We ran HSE06@PBE on ZrGeTe4 (Cmc21) (+1.5% shear strain between [100] and [001]) and found that its theoretical band gap is 0.71 eV. Experimentally, ZrGeTe4 (Cmc21) has an optical gap of 0.5 eV (roughly, an indirect gap, at room temperature, from a Tauc plot, on bulk flakes).